PET-OMAD-S (machine-learned potential) gives Al5 As7 Ga1 In1 (R3m) a shear modulus (Hill average) of 33.84 GPa, a Young's modulus (Hill average) of 86.36 GPa, an elastic constant C11 of 116.0 GPa, an elastic constant C12 of 41.82 GPa, an elastic constant C13 of 33.98 GPa and an elastic constant C33 of 126.3 GPa.
TM gives Sn<sub>9</sub>C<sub>7</sub> (P3m1, No. 156) a density of states within about 0.4 eV of the Fermi level of 0.278 states/eV per atom.
HSE06 gives Ba3W2O9 (R-3m) (at 3 GPa) a calculated smallest direct gap of 4.228 eV.
Stillinger-Weber (force field) gives Zn<sub>4</sub>SSe<sub>3</sub> (Pc, No. 7) a volume of 22.1 Å³/atom.
r2SCAN gives Mg<sub>2</sub>Zn<sub>2</sub>STe<sub>3</sub> (R3m, No. 160) a volume of 28.6 Å³/atom.
HISS predicts that HfMnIrGe (F-43m, No. 216) has a bulk modulus of 229 GPa.
r2SCAN predicts that Hf<sub>2</sub>Zr<sub>5</sub>C<sub>3</sub>N<sub>4</sub> (R3m, No. 160) (P = 8 GPa) has a density of states within about 0.4 eV of the Fermi level of 0.227 states/eV per atom.
r2SCAN gives ε-Cu3Sn (Pmmn) (+2.4% uniaxial strain along [010]) a volume of 14.2 Å³/atom. Experiment gives unstrained Cu3Sn (Pmmn) a volume of 14.05 Å³/atom (diffraction).
rVV10 gives Cu3AsTe4 (I-42m) (+3% shear strain between [110] and [001]) a density of states within about 0.2 eV of the Fermi level of 0.398 states/eV per atom.
LDA predicts that YTeF (P6<sub>3</sub>/mmc, No. 194) has a volume of 23.2 Å³/atom.
PET-OMat-S (machine-learned potential) predicts that In<sub>3</sub>GaS<sub>4</sub>Te<sub>2</sub> (Cm, No. 8) has a shear modulus (Hill average) of 11.42 GPa, a Young's modulus (Hill average) of 27.95 GPa, a Poisson's ratio (Hill average) of 0.224, a longitudinal speed of sound in a polycrystal of 2.735 km/s, a transverse speed of sound in a polycrystal of 1.632 km/s and an elastic Debye temperature of 171.4 K.
r²SCAN+D3(BJ) predicts that NbSn2PtSe8 (P2/m) has a density of 6.480 g/cm³, a mean distance to the nearest neighbour of 2.581 Å, a lattice constant a of 6.017 Å, a lattice constant b of 7.446 Å, a lattice constant c of 6.619 Å and a β of the conventional cell of 90.28 °.
r²SCAN+rVV10 predicts that MgBi<sub>2</sub>O<sub>4</sub> (C2/m, No. 12) (remark: doubtful) has a mean electron effective mass of 0.69 m_e.
mBEEF predicts that Mn<sub>2</sub>Rh<sub>3</sub>Sb (P-3m1, No. 164) ((0001)-plane biaxial strain: +3%) has a net magnetic moment of 1.67 μB/atom.
PBEsol gives CsCl-type ScAg a bulk modulus of 92 GPa.
PBEsol+DMFT predicts that MnOs<sub>6</sub>Al<sub>5</sub> (Cmmm, No. 65) (keeping the MnFe<sub>6</sub>Al<sub>5</sub> lattice) has a largest lasting moment of a d shell in the paramagnet of 2.179 μB and a largest instantaneous moment of a d shell of 2.614 μB.
PBEsol predicts that Mn2Pd4InSn (R-3m) (spins alternating (0001) planes) has a density of 10.12 g/cm³ and a mean distance to the nearest neighbour of 2.718 Å.
MACE-MPA-0 (machine-learned potential) gives Ag<sub>3</sub>PO<sub>4</sub> (P-43n, No. 218) (-0.8% uniaxial strain parallel to [001]) an energy relative to the unstrained cell of 0.130 meV/atom and a uniaxial stress, positive in tension of -0.366 GPa.
SevenNet-0 (machine-learned potential) gives Sc<sub>2</sub>Ir<sub>3</sub>PdSi<sub>4</sub> (P-4m2, No. 115) a formation energy of -0.94 eV/atom.
HSE06 predicts that Rb<sub>2</sub>PdSSe (Imm2, No. 44) has a lattice constant a of 3.721 Å, a lattice constant b of 10.07 Å, a lattice constant c of 7.535 Å, a density of 4.568 g/cm³ and a mean distance to the nearest neighbour of 2.815 Å.
r2SCAN predicts that CoPt<sub>3</sub> (C2/m, No. 12) (++− spin pattern) has a net magnetic moment of 0.25 μB/atom. In the lab, Co0.25Pt0.75 (Pm-3m) shows a saturation moment per atom of 0.7 μB.
optPBE-vdW predicts that FeCuO<sub>3</sub> (R-3, No. 148) has a net magnetic moment of 0.00 μB/atom.
PBEsol+SOC predicts that RuFe<sub>3</sub>Al<sub>4</sub> (P4/mmm, No. 123) has a net magnetic moment of 0.29 μB/atom.
OFR2 gives PtCo<sub>3</sub>Al<sub>4</sub> (Im-3m, No. 229) a calculated band gap of 0.00 eV.
PBEsol gives BaLi<sub>4</sub>As<sub>2</sub> (R-3m, No. 166) (keeping the BaLi<sub>4</sub>Sb<sub>2</sub> lattice) a mean electron effective mass of 0.41 m_e.
PBEsol gives LiICl2 (P63/mmc) (at 0.5 GPa) a volume of 25.7 Å³/atom.
HSE06 gives K<sub>2</sub>TiBr<sub>6</sub> (I4/m, No. 87) a calculated band gap of 2.82 eV.
LDA gives C<sub>8</sub>Br<sub>8</sub>O<sub>2</sub>Te<sub>2</sub> (P-1, No. 2) (remark: doubtful: it includes the strain energy of another functional's geometry) a formation energy of 0.06 eV/atom.
PBEsol predicts that Ag<sub>2</sub>Al (Pmmn, No. 59) ((001) in-plane biaxial strain of -1.5%, no out-of-plane cell relaxation) has a density of states within about 0.2 eV of the Fermi level of 0.312 states/eV per atom, an energy relative to the unstrained cell of 5.706 meV/atom and a mean in-plane stress, positive in tension of -3.917 GPa.
r2SCAN gives MgZn<sub>4</sub>SeTe<sub>4</sub> (R3m, No. 160) a density of 5.125 g/cm³, a mean distance to the nearest neighbour of 2.606 Å, a lattice constant a of 4.304 Å, a lattice constant c of 53.03 Å and a mean distance from the Zn site to its 4 nearest neighbours of 2.619 Å.
PBEsol predicts that MnCoPtAl (F-43m, No. 216) ((110)-plane biaxial strain: -0.5%) has a net magnetic moment of 1.25 μB/atom.
r2SCAN gives Fe2Ga2O5 (P-3m1) (spins ferromagnetic) a density of states within about 0.4 eV of the Fermi level of 0.229 states/eV per atom, a spin polarisation near the Fermi level of -85.33 % and a largest spin moment on one atom of 3.662 μB.